Computed values

compound	space group	case	method	remark	result	experimental value
Mg2Sn2As3	R3m	(11-20) surface, 10.1 Å film	r²SCAN	-	work function Φ 4.2 eV	-
GaNbO4	C2/m	(001) surface, 12.6 Å film	optB88-vdW	-	ionization potential (IP) 7.3 eV	-
MgCo2S4	Fd-3m	-	SCAN	-	electron effective mass m* 0.78 m_0	-
Ge5C3	P-43m	-	r²SCAN	-	formation energy from the elements 0.6 eV per atom	-
Cd2SeS	Pmn21	(100) face, 6.4 Å slab	revTPSS	-	ionization potential (IP) 5.8 eV	-
alpha-Bi2Se3	-	two-dimensional crystal, 2-layer-thick film	PBEsol+D3(BJ)	-	calculated band gap 0.6 eV	Bi2Se3 (tetradymite-type, 6 quintuple layers, R-3m): optical gap 0.5 eV (few layers, film, 6 layers, optical absorption)
NiAs-type SnCu	P63/mmc	(10-10) surface, 7.3 Å film	SevenNet-0 (machine-learned potential)	-	surface formation energy 0.5 J m⁻²	-
HfTi2TaSi8	Pm	-	r²SCAN	-	unit-cell parameter a 7.136 Å; unit cell dimension b 3.595 Å; lattice constant c 7.175 Å	-
WMoGe2Si2	Cmmm	(010) face, 4.0 Å slab	PET-OMAD-S (machine-learned potential)	-	surface formation energy 2.0 J m⁻²	-
NaGaO2	-	sheet	GGA-PBEsol	-	calculated band gap 0.6 eV	-
Zr3SnO8	I-42m	-	GGA-PBE	-	V/N 12 Å³/atom	-
SnGeSb2	I-42d	(110) surface, 8.6 Å film	GGA-PBEsol	-	surface formation energy 0.4 J m⁻²	-
NiCu2Al4	R3m	-	MACE-MPA-0 (machine-learned potential)	-	wavenumber of the lowest-lying optical phonon at the Brillouin zone centre (negative if imaginary) 63.62 cm-1	-
CaCdZn4Ge2	R-3m	point defect Zn_Ge^{×}, vs. pure elements, 32 atoms/cell	GGA-PBE	-	formation energy 0.2 eV	-
VSnSe4	P2/m	two-dimensional crystal, 2-layer-thick film	rev-vdW-DF2	-	net spin moment 0.1 μB per atom	-
TiCoNi2Al2	P3m1	(11-20) face, 4.1 Å slab	SevenNet-0 (machine-learned potential)	-	surface formation energy 1.7 J m⁻²	-
Ga2SeS	-	point defect Se_S^{×} in a sheet, vs. pure elements, 36 atoms/cell	PET-OMat-S (machine-learned potential)	-	formation energy 0.1 eV	-
Hf2TiN3	C2/m	(100) surface, 19.9 Å film	GGA-PBEsol	-	average nearest-neighbour interatomic distance 2.157 Å; geometric slab thickness excluding atomic radii 17.79 Å; shortest interatomic distance 2.087 Å	-
RuIr	P4/mmm	point defect Ru_Ir^{×}, 32 atoms/cell	GGA-PBE	-	average nearest-neighbor outward relaxation at the defect site -0.009 Å; largest host-atom relaxation distance 0.010 Å	-
CdMgTe2	P3m1	I substituting for Te (next to 3 Cd and 1 Mg), under +1.6% of biaxial strain in the (0001) plane, 1 in 18	GGA-PBEsol	-	unit-cell parameter a 4.649 Å; lattice constant c 7.388 Å; average distance from the dopant site to its 4 nearest neighbors 3.028 Å; atomic volume change ΔΩ/Ω_0 0.369 %	-
zinc-blende InSb	F-43m	(110) surface, 18.8 Å film	GGA-PBE	-	EA 4.3 eV	electron affinity 4.59 eV (single crystal, (110) face, photoelectric threshold minus gap)
Ga3As2Sb	I-4m2	(100) face, 6.3 Å slab	GGA-PBE	-	ionization potential (IP) 4.7 eV	-
gamma-Ge3N4	Fd-3m	point defect Zr_Ge (6-fold site), substitution level 1/12	GGA-PBEsol	-	ΔE_sub -1.8 eV	-
Au	Fm-3m	(001) face, 4.1 Å slab	GGA-PBEsol	-	work function Φ 5.4 eV	work function 5.47 eV (fcc, single crystal, (001) face)
SiO2	P6322	point defect V_O^{×} (site 1 of 2), 36 atoms/cell	HSEsol	-	calculated max. energy gap near E_F 6.773 eV; calculated energy separation between the highest filled and lowest empty states 6.773 eV	undoped SiO2 (hexagonal, P3121): band gap 8.9 eV (direct)
PdPt3Ge2Si2	Pm	-	GGA-PBE	doubtful: it includes the strain energy of another functional's geometry	Pd2GeSi–Pt2GeSi mixing energy (Pmn21 endmembers as reference) -12.35 meV atom⁻¹	-
ZrTi2N3	P-3m1	-	PBE+SOC	-	near-Fermi-level density of states (DOS, window half-width ≈ 0.4 eV) 0.391 states/eV per atom	-
In2GaAl3N6	Cm	neutral Al vacancy (site 1 of 3), 36-atom cell, from the pure elements	GGA-PBEsol	-	formation energy 9.4 eV	-
Ni2AsBi	P-6m2	-	PBE+rVV10L	doubtful: it includes the strain energy of another functional's geometry	formation energy from the elements -0.1 eV per atom	-
CdAlGaS4	C2	-	mBJ	doubtful	directional harmonic mean hole mass ⟨1/m_h*⟩⁻¹ 2.507 m_0	-
AgGaSeTe	P3m1	(11-20) face, 5.8 Å slab	PBE+D3(BJ)	-	ionization potential (IP) 5.3 eV	-
GeSb2SeTe3	R3m	sheet, 2 layers	rev-vdW-DF2	doubtful	work function Φ 5.9 eV	-